Calculated properties

Q: What does r2SCAN meta-GGA give for Hg3Zn2S5 in I-4m2 (+0.5% uniaxial strain along [001])?
A: The computed electronic band gap is 0.6 eV.

Task: estimate the HSE06 hybrid DFT result for SrNbNO2 in P4/mmm.
Answer: computed electronic band gap 1.1 eV
When SrNbNO2 (alloy, I4/mcm) is measured, the band gap is 1.9 eV (optical absorption edge).

Task: estimate the HSE06 hybrid DFT result for Cu2InAlS2Se2 in P1 (at 6 GPa).
Answer: computed electronic band gap 2.1 eV

Q: What does MS2 give for NbMoB2 in Amm2?
A: The computed electronic band gap is 0.0 eV.

Task: estimate the SCAN result for Sn7SiC4 in P3m1.
Answer: computed electronic band gap 0.0 eV

Task: estimate the HSE06 hybrid DFT result for BaSnF6 in Fm-3m (+0.8% biaxial strain in the (111) plane).
Answer: computed electronic band gap 8.1 eV

Task: estimate the vdW-DF3-opt1 result for Sc2Rh4CdAl in P4/mmm.
Answer: computed electronic band gap 0.0 eV

Q: What does GGA-PBEsol give for GaBiS2 in C2/c?
A: The computed electronic band gap is 0.0 eV.

Q: What does GGA-PBEsol give for LiZrPdGa in P-43m?
A: The computed electronic band gap is 0.0 eV.

Task: estimate the SCAN+rVV10 result for Be8ZrTa3 in Fmmm.
Answer: computed electronic band gap 0.0 eV

Task: estimate the HSE06 hybrid DFT result for Ni5AgSe in P4/mmm.
Answer: computed electronic band gap 0.0 eV

Task: estimate the HSE06 hybrid DFT result for V2Mn3CoSi2 in R3m (remark: doubtful).
Answer: computed electronic band gap 0.7 eV

Task: estimate the TASK result for CuSnCl3 in Pm.
Answer: computed electronic band gap 2.7 eV

Q: What does HSE06 hybrid DFT give for Pt2Ni2CuRu3 in I4mm?
A: The computed electronic band gap is 0.0 eV.

Task: estimate the GW (G₀W₀@HSE06) result for BaCaNH in P6_3mc.
Answer: computed electronic band gap 2.8 eV

Q: What does HSE06 hybrid DFT give for In4AlP4Sb in R3m (-1% uniaxial strain along [0001])?
A: The computed electronic band gap is 0.2 eV.

Task: estimate the r2SCAN meta-GGA result for TaNb5Mo6 in Immm.
Answer: computed electronic band gap 0.0 eV

Q: What does HSE06 hybrid DFT give for BaPdSe2O6 in C2/c?
A: The computed electronic band gap is 3.4 eV.
In the lab, BaPdSe2O6 (C2/c) shows a band gap of 2.15 eV (powder, diffuse reflectance absorption edge).

Task: estimate the HSE06 hybrid DFT result for Au in R-3m.
Answer: computed electronic band gap 0.0 eV
Experimentally, Au (phase not stated) has a band gap of 0 eV (a metal, no gap).

Q: What does r2SCAN meta-GGA give for MoCr4Ga in F-43m?
A: The computed electronic band gap is 0.0 eV.

Task: estimate the SCAN result for Lu3Ru2Pt in P4/mmm.
Answer: computed electronic band gap 0.0 eV

Q: What does HSE06 hybrid DFT give for Sb2InSn in P4/mmm (-3% biaxial strain in the (001) plane, other dimensions held)?
A: The computed electronic band gap is 0.0 eV.

Task: estimate the SCAN result for Ge3SeTe2 in Immm (remark: doubtful: the gap is so narrow that the bands may be crossed or inverted).
Answer: computed electronic band gap 0.1 eV

Q: What does DFT-LDA give for InV4NiSe8 in F-43m?
A: The computed electronic band gap is 0.0 eV.